Calculated properties

Al3P2As in P3m1
functional: revPBE+D3(BJ)
elastic constant C13: 45.48 GPa
elastic constant C33: 166.0 GPa
elastic constant C44: 39.99 GPa

SnCuMg in No. 216
functional: PET-OMat-S (machine-learned potential)
longitudinal speed of sound in a polycrystal: 4.375 km/s
transverse speed of sound in a polycrystal: 2.297 km/s
elastic Debye temperature: 280.9 K

LaNbO4 in P-4m2
functional: DFT-PBE
volume: 12.8 Å³/atom
measured: LaNbO4 (C2/c): volume = 13.95 Å³/atom (diffraction)

BaSrTi2O6 (BST50) in No. 123, +2.4% uniaxial strain along [100], other dimensions held
functional: DFT-PBEsol
mean electron effective mass: 0.56 m_e

Nb2LiNaO6 in No. 146
functional: SevenNet-0 (machine-learned potential)
volume: 12.0 Å³/atom

tellurium-I, -4.5% uniaxial strain along [1-100], other dimensions held
functional: DFT (LDA)
remark: without LO-TO splitting
highest zone-center phonon frequency: 128 cm-1
measured: unstrained Te (hexagonal (trigonal) tellurium, P3121): highest zone-centre phonon = 141.1 cm⁻¹ (Raman)

NbTaV2O8 in No. 12
functional: DFT-r2SCAN
remark: doubtful: it includes the strain energy of another functional's geometry
formation energy: -2.78 eV/atom

PbRuPAs in P3m1
functional: DFT-PBE
density of states within about 0.2 eV of the Fermi level: 0.588 states/eV per atom
mean Fermi velocity: 4.942 10⁵ m/s

MnGa2Se4 (manganese gallium selenide) in No. 121, -1.6% biaxial strain in the (001) plane
functional: DFT-PBE
volume: 25.1 Å³/atom
measured: unstrained MnGa2Se4 (I-4): volume = 24.76 Å³/atom (diffraction)

ZnPtGe2 in No. 164
functional: DFT-r2SCAN
volume: 17.8 Å³/atom

AlGaIn2O6 in No. 146, +1% uniaxial strain along [0001]
functional: DFT-PBEsol
mean electron effective mass: 0.23 m_e

Zr3Hf2O10 in No. 166, +3% biaxial strain in the (0001) plane
functional: RPBE
hole mass (harmonic mean over directions): 0.722 m_e

W2CoTa in No. 216
functional: SevenNet-0 (machine-learned potential)
remark: not the ground state
formation energy: -0.11 eV/atom

AlCuCl2Br2 in No. 8, -1% uniaxial strain along [010]
functional: PBE+D3(BJ)
remark: doubtful
hole mass (harmonic mean over directions): 2.705 m_e

PdCo in No. 187, on the lattice of CoCu
functional: DFT-PBE
net magnetic moment: 1.06 μB/atom
measured: unstrained PdCo (alloy, Fm-3m): saturation moment per atom = 1.165 μB (magnetic induction)

Si2CGe in No. 156
functional: DFT-PBEsol
density of states within about 0.4 eV of the Fermi level: 0.185 states/eV per atom